Ga2SSe2 (I41md) by r²SCAN → electron band mass 0.24 m_e
bismuthinite (bismuth sulfide), [001] axis strained uniaxially by -1.6% by LDA → cell volume per atom 23.8 Å3/atom [measured: unstrained Bi2S3 (Pnma): volume 24.91 Å³/atom (diffraction)]
Rb₃Ag₂AuCl₆ (C2/m) by rev-vdW-DF2 → cell volume per atom 42.3 Å3/atom
Rh₂Sn₃Pb (Fmm2), at a pressure of 12 GPa by HSE (remark: without LO-TO splitting) → highest Γ-point phonon frequency 268 1/cm